Formula & Space group & System & Functional & Result & expt. \\
\hline
Li2Mg2HgCd5 & Amm2 & compare: elements & PBEsol & V$_{0}$ (PBEsol) 19.29 Å3/atom; PBEsol formation energy -0.214 eV/atom & - \\
KBSe$_{2}$ & Fddd & compare: mixture & PBEsol & V$_{0}$ (PBEsol) 24.87 Å3/atom; PBEsol formation energy -0.587 eV/atom & - \\
calcium gallium nitride Ca$_{3}$GaN & Pm$\bar{3}$m & compare: mixture & PBEsol & V$_{0}$ (PBEsol) 22.30 Å3/atom; PBEsol formation energy -0.653 eV/atom & - \\
Li-Pt-Ga compound LiPtGa$_{2}$ & Fm$\bar{3}$m & compare: mixture & PBEsol & V$_{0}$ (PBEsol) 14.08 Å3/atom; PBEsol formation energy -0.639 eV/atom & volume = 13.87 Å³/atom (diffraction) \\
calcium rhodium phosphide CaRh$_{2}$P$_{2}$ & I4/mmm & compare: structure & PBEsol & V$_{0}$ (PBEsol) 15.28 Å3/atom; PBEsol formation energy -1.046 eV/atom & - \\
L12 YPt$_{3}$ & - & compare: elements & PBEsol & V$_{0}$ (PBEsol) 16.76 Å3/atom; PBEsol formation energy -0.991 eV/atom & volume = 16.84 Å³/atom (diffraction), formation enthalpy = -347.6 kJ/mol (direct synthesis calorimetry) \\
NaZnNi2O4 & C2/m & compare: mixture & PBEsol & V$_{0}$ (PBEsol) 9.39 Å3/atom; PBEsol formation energy -1.065 eV/atom; maximum local magnetic moment (PBEsol) 1.30 Bohr magnetons & - \\
Bi2PtTeSe4 & P3m1 & compare: mixture & PBEsol & V$_{0}$ (PBEsol) 26.02 Å3/atom; PBEsol formation energy -0.355 eV/atom & - \\
TiSiS & P4/nmm & compare: mixture & PBEsol & V$_{0}$ (PBEsol) 14.43 Å3/atom; PBEsol formation energy -1.097 eV/atom & - \\
cobalt aluminum germanide Co$_{2}$AlGe$_{2}$ & P$\bar{3}$m1 & compare: mixture & PBEsol & V$_{0}$ (PBEsol) 13.21 Å3/atom; PBEsol formation energy -0.360 eV/atom & - \\
lithium fluoride & P4$_{2}$/mnm & compare: structure & PBEsol & V$_{0}$ (PBEsol) 10.44 Å3/atom; PBEsol formation energy -2.926 eV/atom & LiF (Fm-3m): volume = 8.17 Å³/atom (diffraction), formation enthalpy = -145.7 kcal/mol (298 K) \\
Mo2BC & Cmcm & compare: mixture & PBEsol & V$_{0}$ (PBEsol) 10.17 Å3/atom; PBEsol formation energy -0.338 eV/atom & - \\
Ru-Cu-Al compound RuCu$_{4}$Al$_{7}$ & R$\bar{3}$m & compare: mixture & PBEsol & V$_{0}$ (PBEsol) 14.29 Å3/atom; PBEsol formation energy -0.290 eV/atom & - \\
SrPd$_{9}$As$_{2}$P$_{3}$ & P6$_{3}$/mmc & compare: mixture & PBEsol & V$_{0}$ (PBEsol) 17.13 Å3/atom; PBEsol formation energy -0.597 eV/atom & - \\
protactinium silicide PaSi$_{3}$ & Pm$\bar{3}$m & compare: mixture & PBEsol & V$_{0}$ (PBEsol) 16.89 Å3/atom; PBEsol formation energy -0.507 eV/atom & - \\
K3Na3(NO2)Br5 & P1 & compare: mixture & PBEsol & V$_{0}$ (PBEsol) 26.16 Å3/atom; PBEsol formation energy -1.439 eV/atom & - \\